CsLaTe₂ (space group R3m) by DFT (PBEsol) -> bulk modulus 26 GPa
Mn₂CoIn (space group F4̄3m) by r2SCAN meta-GGA (remark: not the ground state) -> mean atomic volume 14.7 Å3/atom
Zn₂Sc₃InO₈ (space group R3̄m) by DFT (PBEsol) -> min. optical phonon freq. at Γ (imag. as negative) 90.66 cm^-1, mean electronic dielectric constant ε_∞ 4.540, directionally averaged long-wavelength refractive index 2.131, double refraction (n_e − n_o) -0.010
bismuthinite (Bi2S3) (space group Pnma) by DFT-LDA -> mean atomic volume 24.0 Å3/atom [measured: volume = 25.35 Å³/atom (diffraction)]
Zn₆S₅Te (space group Cm), uniaxial strain ∥ [010]: +1% by PET-OMat-S (machine-learned potential) (remark: without LO-TO splitting) -> maximum zone-center phonon frequency (no LO-TO splitting) 318 cm^-1
Nb₆WAl (space group Pm3̄) by PBEsol+DMFT -> largest long-lived d-shell local moment in the paramagnetic state 0.104 μ_B, maximum instantaneous local moment of a d shell 1.736 μ_B, quasiparticle mass enhancement 1.095
Sc₃As₂Bi (space group P3̄m1) by DFT (PBEsol) (remark: without LO-TO splitting) -> maximum zone-center phonon frequency (no LO-TO splitting) 265 cm^-1
V2In (space group I4/mmm) by vdW-DF-cx -> density of states N(E) averaged over approximately E_F ± 0.2 eV 0.711 states/eV per atom, Fermi velocity averaged over the Fermi surface 3.456 10⁵ m/s
Ba₂P (space group I4/mmm) by PET-MAD-S 1.6 (machine-learned potential) -> highest Γ-point phonon frequency of the simulation cell 222.8 cm^-1
ZrNb4VN6 (space group R3) by DFT (PBEsol) -> bulk resistivity at room temperature 33.3 μΩ-cm
NbPtCu₄ (space group F4̄3m) by r2SCAN meta-GGA -> a-axis lattice constant 6.756 Å, mass per unit volume 11.68 g/cm^3, average nearest-neighbour interatomic distance 2.524 Å
BaMgAl2Si (space group Imm2) by DFT (PBEsol) -> density of states N(E) averaged over approximately E_F ± 0.2 eV 0.323 states/eV per atom, modulus of rigidity (Hill average) 38.18 GPa, E_Hill 92.62 GPa, Poisson's ratio from the Hill-averaged bulk and shear moduli 0.213, longitudinal acoustic velocity (polycrystalline average) 5.452 km s⁻¹, transverse elastic wave velocity in the polycrystal 3.292 km s⁻¹
TiZrW2N4 (space group Amm2) by r2SCAN+SOC -> E_f -1.09 eV atom⁻¹
Sn₂Si₅Ge (space group Pm) by PET-OMat-S (machine-learned potential) -> longitudinal acoustic velocity (polycrystalline average) 5.645 km s⁻¹, transverse elastic wave velocity in the polycrystal 3.340 km s⁻¹, Debye temperature derived from elastic moduli 380.4 K
Sc₂SnSb (space group R3̄m) by SevenNet-0 (machine-learned potential) (remark: doubtful: it relaxed to a cell whose proportions differ from the given one's by over 8%) -> E_f -0.76 eV atom⁻¹
HgZn2SeTe2 (space group P2) by PET-OMat-S (machine-learned potential) -> mean atomic volume 26.7 Å3/atom